DFT results

Q: What does HSE06 with independent particles, at long wavelengths give for monoclinic Zn₂HgTe₃ (Cc, #9)?
A: The long-wavelength birefringence in the independent-particle approximation with HSE06 bands is 0.031 and the static refractive index (HSE06, independent-particle approximation) is 2.82.

Q: What does r²SCAN+U give for monoclinic MnCoLa₂O₆ (P2₁/c, #14)?
A: The magnetic moment per atom is 0.60 μB per atom.
When MnCoLa2O6 (P21/c) is measured, the saturation moment per atom is 0.568 μB (powder, 5 K, vibrating-sample magnetometry at 5 T).

Task: estimate the a switching path (energies and Berry phases in r²SCAN+rVV10) result for monoclinic InLaBaSe₄ (P2₁, #4).
Answer: ideal switching field 7.4 MV/cm

Q: What does DFT-r2SCAN give for cubic GaBeNi₂ (Fm3̄m, #225)?
A: The magnetic moment per atom is 0.00 μB per atom.

Task: estimate the Boltzmann equation in the hybrid HSE06 result for rhombohedral BeBON (R3m, #160) (temperature: 300, grain: 20).
Answer: orientationally averaged κ_ph at T = 300 K from the BTE with HSE06 force constants 456.61 W/m-K, smallest eigenvalue of κ_lat (HSE06, phonon BTE, T = 300 K) 301.12 W/m-K, ratio of largest to smallest principal lattice thermal conductivity at 300 K from the phonon Boltzmann equation at the HSE06 level 1.77, average phonon linewidth-to-frequency ratio at 300 K from the Boltzmann transport equation with HSE06 0.10 %, fractional contribution of the wave-like channel to κ_ph at T = 300 K (BTE, HSE06 force constants) 0.12 % and HSE06 mean lattice thermal conductivity κ_lat at 300 K including boundary scattering in 20 nm grains 54.3 W/m-K

Task: estimate the r²SCANh result for monoclinic TiGaBiCaO₆ (Pc, #7).
Answer: ε_inf 5.40, min ω_opt(Γ) 28 1/cm and max. Gamma-point phonon frequency (incl. LO/TO splitting) 760 1/cm

Q: What does DFT-r2SCAN give for tetragonal Al₃Os₂ (I4/mmm, #139)?
A: The magnetic moment per atom is 0.00 μB per atom.

Q: What does DFT-PBEsol give for orthorhombic AlCu₆Si (Pmm2, #25)?
A: The room-temperature resistivity is 6.0 μΩ-cm.